Calculations on CsMgF$_{3}$ in P6$_{3}$/mmc with HSE06 yield a net magnetic moment μ of 0.0 μ_B/atom.
Calculations on Ba$_{6}$HfO$_{8}$ in Fm$\bar{3}$m (temperature: 300) with r2SCAN yield a lattice contribution to the thermal conductivity at 300 K, maximized over direction (Boltzmann equation, r2SCAN functional) of 1.84 W m-1 K-1, an average LTC at 300 K excluding isotope scattering, from r2SCAN Boltzmann transport calculations of 1.84 W m-1 K-1, a r2SCAN BTE 4ph share of heat-carrying phonon scattering at T = 300 K of 11.9 %, a thermal-conductivity-weighted median phonon mean free path at 300 K from r2SCAN BTE calculations of 6.5 nm, an a-axis lattice thermal conductivity at 300 K (r2SCAN, phonon BTE) of 1.84 W m-1 K-1 and a κ$_{ph}$(300 K) parallel to b from the Peierls–Boltzmann equation at the r²SCAN level of 1.84 W m-1 K-1.
Calculations on ordered Ga$_{0.25}$Al$_{0.75}$N in Cm with Meep, on r²SCAN with the gap of HSE06 yield a WGP extinction ratio at 193 nm of 7.2 dB and a wire-grid transmittance T at λ = 193 nm of 56 %.
Calculations on the NaVN$_{2}$ (1 1 1) surface in I$\bar{4}$2d with r2SCAN yield a surface energy σ of 1.6 J/m^2.
Calculations on HgGe$_{3}$Si$_{4}$As$_{2}$ in C2 with r²SCAN+rVV10 yield a ρ$_{calc}$ of 5.11 g/cm³, a signed distance to the hull of all other phases (positive above) of 89 meV/atom and an E$_{coh}$ of 3.79 eV atom⁻¹.
Calculations on HfIr3H in Pm-3m (gap: HSE06, wavelength: 365, period: 100, width: 30, height: 150) with r²SCAN, with independent particles yield a n$_{film}$(365 nm) of 4.53 and an imaginary part of the film's refractive index at 365 nm of 3.07.
With r2SCAN, we obtain for TiMoB$_{4}$ in P6/mmm an elastic shear modulus of 225 GPa and a Young's modulus E of 535 GPa.
With HSE06, we obtain for half-Heusler HfCoAs a calculated energy band gap of 1.8 eV.
When AlTaO4 (C2/m) is measured, the thermal conductivity is 3.9 W/(m K) (polycrystal, 94.5% dense, 298 K, laser flash with DSC heat capacity). Calculations on AlTaO$_{4}$ in I4$_{1}$md (temperature: 300) with r2SCAN yield a lattice contribution to the thermal conductivity at 300 K, maximized over direction (Boltzmann equation, r2SCAN functional) of 11.04 W m-1 K-1, an average LTC at 300 K excluding isotope scattering, from r2SCAN Boltzmann transport calculations of 10.90 W m-1 K-1, a r2SCAN BTE 4ph share of heat-carrying phonon scattering at T = 300 K of 4.8 %, a thermal-conductivity-weighted median phonon mean free path at 300 K from r2SCAN BTE calculations of 38.8 nm, an a-axis lattice thermal conductivity at 300 K (r2SCAN, phonon BTE) of 11.04 W m-1 K-1 and a κ$_{ph}$(300 K) parallel to b from the Peierls–Boltzmann equation at the r²SCAN level of 11.04 W m-1 K-1.
Calculations on ScSbTe$_{3}$ in Pnma with full matrix elements in PBEsol, on HSE06's bands (remark: not converged) yield a hole mobility μ$_{h}$ (full matrix elements) of 74 cm²/Vs.
Experiment gives SiS2 (Ibam) a cohesive energy of 4.21 eV per atom (heats of formation). Experiment gives SiS2 (orthorhombic, Ibam) a density of 2.04 g/cm³. Calculations on SiS$_{2}$ in I4$_{1}$/acd with r²SCAN+rVV10 yield a ρ$_{calc}$ of 2.25 g/cm³, a signed distance to the hull of all other phases (positive above) of -456 meV/atom and an E$_{coh}$ of 4.41 eV atom⁻¹.
With r²SCAN+rVV10, we obtain for AgBiOS in P4/nmm a net magnetic moment μ of 0.0 μ_B/atom.